DFT results

Experiment gives SnSe2 (CdI2 type, P-3m1) a smallest direct gap of 1.62 eV (single crystal, 300 K, forbidden direct transitions, optical absorption edge). Experiment gives SnSe2 (trigonal, P-3m1) a band gap of 0.97 eV. At the HSE06 level, monoclinic stannic selenide (P21/c) shows a calculated smallest direct band-gap energy Eg,dir of 2.33 eV and a calculated band gap with SOC of 2.24 eV.
According to r²SCAN, orthorhombic dicalcium germanate (Pnma) has a calculated smallest direct band-gap energy Eg,dir of 4.43 eV.
At the HSE06 level, tetragonal In2MgGeN4 (I-42m) shows a calculated smallest direct band-gap energy Eg,dir of 1.87 eV.
According to r²SCAN, tetragonal Zn5SeS4 (I-4) has a calculated smallest direct band-gap energy Eg,dir of 2.51 eV.
According to HSE06, monoclinic YKRb2F6 (P21/c) has a calculated smallest direct band-gap energy Eg,dir of 8.57 eV, a calculated band gap with SOC of 8.51 eV, a mass density of 3.39 g/cc and a formation energy ΔEcp relative to the most competing phases of -7 meV/atom.
According to HSE06, monoclinic iron(III) arsenate has a calculated smallest direct band-gap energy Eg,dir of 4.13 eV and a calculated band gap with SOC of 4.12 eV.
At the r²SCAN level, rhombohedral Ti2CdCaO6 (R3) shows a calculated smallest direct band-gap energy Eg,dir of 3.90 eV.
At the r²SCAN+U level, K2Co3V2O8(OH)2 (C2/m) shows a calculated smallest direct band-gap energy Eg,dir of 3.00 eV.
According to HSE06, tetragonal Rb4OI2 (I4/mmm) has a calculated smallest direct band-gap energy Eg,dir of 1.99 eV.
At the HSE06 level, tetragonal Hg2AgBSe4 (I-42m) shows a calculated smallest direct band-gap energy Eg,dir of 1.03 eV.
At the HSE06 level, triclinic In2TeS5 (P1) shows a calculated smallest direct band-gap energy Eg,dir of 2.72 eV.
According to HSE06, tetragonal double perovskite Sr2CdWO6 (I4/m) has a calculated smallest direct band-gap energy Eg,dir of 4.64 eV and a calculated band gap with SOC of 4.57 eV.
In experiments on TiO2 (Pbca), the band gap is 3.2 eV (brookite). According to HSE06, brookite (titanium(IV) oxide) has a calculated smallest direct band-gap energy Eg,dir of 3.87 eV.
Experiment gives GaBiTeO6 (P312) a band gap of 3.49 eV (298 K, UV-vis diffuse reflectance). According to HSE06, trigonal GaBiTeO6 (P312) has a calculated smallest direct band-gap energy Eg,dir of 3.74 eV and a calculated band gap with SOC of 2.99 eV.
According to HSE06, L-Mg2NF has a calculated smallest direct band-gap energy Eg,dir of 3.70 eV.
According to HSE06, orthorhombic Sb3AsS6 (Pmc21) has a calculated smallest direct band-gap energy Eg,dir of 1.47 eV and a calculated band gap with SOC of 1.43 eV.